Simulation summary

Within rMS-RPBEl, Ba2Pt3 (space group P-3m1) is found to have a ΔHf of -0.58 eV atom⁻¹.

NaMgAsO4 (space group I-4) was studied in DFT-r2SCAN, where its CBM effective mass equals 0.48 m_e.

Within HISS, LuSBr (space group Pmmn) is found to have a calculated lowest direct bandgap of 4.308 eV.

Within PET-MAD-S 1.6 (machine-learned potential), ordered Zr0.75Ti0.25Si (space group Cm) is found to have a cell volume per atom of 17.0 A^3/atom.

Within DFT-PBEsol, Zn2NiCu (space group P4/mmm) is found to have a phonon-limited in-plane resistivity ρab at room temperature of 6.149 μΩ·cm, a c-axis ρe-ph at room temperature of 3.686 μΩ·cm, a λe-ph of 0.203 and a mean free path le of conduction electrons at room temperature of 18.57 nm.

C54 TiGe2 (space group Fddd) was studied in DFT (LDA), where its cell volume per atom equals 15.1 A^3/atom. In experiments on it, the volume is 15.97 Å³/atom (diffraction).

Cd2AgAlTe4 (space group I-42m) was studied in MVS, where its hole effective mass (harmonic mean over directions) equals 0.509 m_e.

Within DFT (LDA), Sb4Se4TeS (space group P2/m) is found to have a cell volume per atom of 25.6 A^3/atom.

MgAl2TiO6 (space group R3) (uniaxial [0001] strain of -3.6%) was studied in DFT-r2SCAN, where its strain energy per atom equals 12.32 meV/atom and its stress along the uniaxial loading direction (positive for tension) equals -11.72 GPa.

Within MACE-MPA-0 (machine-learned potential), RhCuTe4 (space group P2/m) (under an applied pressure of 8 GPa) is found to have a cell volume per atom of 22.2 A^3/atom.

La3Cd2Sn2 (space group Immm) was studied in MACE-MPA-0 (machine-learned potential), where its Hill shear modulus equals 20.73 GPa, its Hill Young's modulus EH equals 54.02 GPa, its highest Gamma-point phonon wavenumber of the calculated cell equals 166.4 cm-1, its Poisson's ratio from the Hill-averaged bulk and shear moduli equals 0.303, its longitudinal sound velocity vl (polycrystalline) equals 3.309 km/s and its polycrystalline transverse sound velocity equals 1.759 km/s.

SrS4 (space group P2/m) was studied in MACE-MPA-0 (machine-learned potential) (remark: doubtful; without LO-TO splitting), where its highest-frequency Γ mode without LO–TO splitting equals 468 cm-1.

Ru3ZnGe2 (space group P4/mmm) was studied in DFT-r2SCAN, where its cell volume per atom equals 13.5 A^3/atom.

NaK2OCl (space group P4/mbm) was studied in SevenNet-l3i5 (machine-learned potential), where its stiffness matrix element C44 equals 13.34 GPa, its Poisson's ratio from the Hill-averaged bulk and shear moduli equals 0.229, its longitudinal sound velocity vl (polycrystalline) equals 4.505 km/s, its polycrystalline transverse sound velocity equals 2.670 km/s and its ΘD (elastic) equals 300.7 K.

Within HSE06+BSE, LaBiAl2O6 (space group R3) ((0001) biaxial strain, ε∥ = +3%, ε⊥ = 0) is found to have an index of refraction at 589 nm (excitons included) of 2.366.

Ga2Al2PAs3 (space group R3m) was studied in DFT-PBEsol (remark: without LO-TO splitting), where its highest-frequency Γ mode without LO–TO splitting equals 377 cm-1.

Within DFT-r2SCAN, SrP2O6 (space group C2/m) is found to have an average nearest-neighbor distance at the 5-coordinate P site of 1.706 Å.

Within DFT-r2SCAN, Pd2CdZn6 (space group P-62m) is found to have a ΔHf of -0.20 eV atom⁻¹.

NiCuSb2 (space group P-3m1) was studied in PET-OMat-S (machine-learned potential), where its ΔHf equals -0.15 eV atom⁻¹.

Within DFT-PBEsol, SrEuCu2As2 (space group P-3m1) is found to have a bulk modulus K of 70 GPa.

Within DFT-r2SCAN, Al2HF5 (space group C2) is found to have a Hill shear modulus of 64.16 GPa, a Hill Young's modulus EH of 129.2 GPa, a highest Gamma-point phonon wavenumber of the calculated cell of 1887 cm-1, an E_mix (ref. AlH3 and AlF3, both R-3c) of 19.66 meV/atom, a Poisson's ratio from the Hill-averaged bulk and shear moduli of 0.007 and a longitudinal sound velocity vl (polycrystalline) of 6.573 km/s.

GaAlB2N4 (space group Pm) (under biaxial strain of -1.5% in the (010) plane) was studied in LAK, where its calculated bandgap equals 4.90 eV.

Ag2CdGeSe2Te2 (space group C2) (uniaxial [010] strain of +1%) was studied in DFT (LDA), where its cell volume per atom equals 27.8 A^3/atom.

Within DFT-PBEsol, ZnAlSiN3 (space group P21) (remark: without LO-TO splitting) is found to have a highest-frequency Γ mode without LO–TO splitting of 889 cm-1.

Within PET-OMat-S (machine-learned potential), AlB2As3 (space group I-4m2) (under an applied pressure of 7.5 GPa) is found to have a cell volume per atom of 15.8 A^3/atom.

Hf3N (space group P6322) was studied in DFT-r2SCAN, where its cell volume per atom equals 17.4 A^3/atom.

Within DFT-r2SCAN, CoNiAg (space group I4mm) is found to have a ΔHf of 0.26 eV atom⁻¹.

Within DFT-PBEsol, CaVO3 (space group R-3c) is found to have a calculated bandgap of 0.00 eV.

Within DFT (LDA), RbHgInF6 (space group P312) is found to have a calculated bandgap of 2.78 eV.

WPd3Cu2 (space group P4/mmm) was studied in rVV10, where its cell volume per atom equals 14.6 A^3/atom.

PdAgO2 (space group Pmmm) was studied in rev-vdW-DF2, where its electronic DOS in a window of about ±0.2 eV centered on the Fermi energy equals 0.444 states/eV per atom and its average Fermi velocity equals 3.205 10⁵ m/s.

MgCdZnO3 (space group P3m1) was studied in LDA+U (remark: doubtful), where its hole effective mass (harmonic mean over directions) equals 0.640 m_e.